First-principles data

Crystal & Space group & System & measured & Method & Remark & Result \\
\hline
barium zirconium germanide BaZrGe2 & Pmn2_1, orthorhombic & - & - & rSCAN & - & electronic density of states near the Fermi level (within about 0.2 eV) 0.536 states/eV per atom \\
intermetallic LiRuCd2 & Fm-3m, cubic & keeping the LiRuGa2 lattice & - & DFT-r2SCAN & - & electronic density of states near the Fermi level (within about 0.2 eV) 0.405 states/eV per atom; Fermi velocity averaged over the Fermi surface 5.948 10⁵ m/s \\
RhPtAl2 & C2/m & on the lattice of RhCuAl2 & - & PW91 & - & electronic density of states near the Fermi level (within about 0.2 eV) 0.548 states/eV per atom; Fermi velocity averaged over the Fermi surface 5.410 10⁵ m/s \\
intermetallic CuCo & R-3m, rhombohedral & - & - & DFT-PBEsol & - & electronic density of states near the Fermi level (within about 0.2 eV) 1.006 states/eV per atom; Fermi velocity averaged over the Fermi surface 3.333 10⁵ m/s; electron spin polarization in an energy window around E_F -65.57 %; maximum spin magnetic moment on a single atom 1.515 μ_B \\
Fe4N & Pm-3m & - & ordered moment 2 μB (for Fe, face-centre site next to N, approximate) & DFT (LDA) & - & electronic density of states near the Fermi level (within about 0.2 eV) 1.139 states/eV per atom; electron spin polarization in an energy window around E_F -30.89 %; maximum spin magnetic moment on a single atom 2.651 μ_B \\
intermetallic Fe2Co2Pt & I4mm, tetragonal & keeping the Fe2Co2Ni lattice & - & DFT (LDA) & - & electronic density of states near the Fermi level (within about 0.2 eV) 1.536 states/eV per atom; electron spin polarization in an energy window around E_F 9.57 %; maximum spin magnetic moment on a single atom 0.654 μ_B \\
AgGaSn & I4mm & -1% biaxial strain in the (001) plane & - & DFT-PBEsol & - & electronic density of states near the Fermi level (within about 0.2 eV) 0.411 states/eV per atom; ⟨σ_∥⟩ (tension positive) -0.939 GPa \\
CaZn2N2 & P2/m & on the lattice of SrZn2N2 & - & DFT-r2SCAN & doubtful: the average over energy may be far from the value at the Fermi level itself, and can even change the other way & electronic density of states near the Fermi level (within about 0.2 eV) 0.132 states/eV per atom \\
Co & Im-3m, cubic & - & Co (Im-3m): ordered moment 1.7 μB (film, for Co) & DFT (LDA) & - & electronic density of states near the Fermi level (within about 0.2 eV) 1.521 states/eV per atom; Fermi velocity averaged over the Fermi surface 3.008 10⁵ m/s; electron spin polarization in an energy window around E_F -81.02 %; maximum spin magnetic moment on a single atom 1.705 μ_B \\
intermetallic Ga4Sn3Pb & I-42m, tetragonal & - & - & DFT-PBEsol & - & electronic density of states near the Fermi level (within about 0.2 eV) 0.493 states/eV per atom \\
lead antimonide PbSb & P4/mmm, tetragonal & - & - & r2SCAN+D3(BJ) & doubtful & electronic density of states near the Fermi level (within about 0.2 eV) 0.585 states/eV per atom; Fermi velocity averaged over the Fermi surface 11.53 10⁵ m/s \\
intermetallic TiW2 & Cmmm, orthorhombic & under biaxial strain of -1.5% in the (001) plane & - & revPBE & - & electronic density of states near the Fermi level (within about 0.2 eV) 0.935 states/eV per atom; E(ε) − E(0) 7.658 meV per atom; ⟨σ_∥⟩ (tension positive) -5.232 GPa \\
hcp Nb & - & - & - & DFT-PBEsol & - & electronic density of states near the Fermi level (within about 0.2 eV) 1.333 states/eV per atom; Fermi velocity averaged over the Fermi surface 5.076 10⁵ m/s \\
AgCu & P3m1 & - & - & WC & - & electronic density of states near the Fermi level (within about 0.2 eV) 0.288 states/eV per atom; Fermi velocity averaged over the Fermi surface 11.17 10⁵ m/s \\
copper bismuth selenide CuBiSe2 & R3m, rhombohedral & - & - & PW91 & - & electronic density of states near the Fermi level (within about 0.2 eV) 0.419 states/eV per atom; Fermi velocity averaged over the Fermi surface 4.167 10⁵ m/s \\
SnReS2Se2 & P3m1, trigonal & - & - & DFT-r2SCAN & - & electronic density of states near the Fermi level (within about 0.2 eV) 0.384 states/eV per atom \\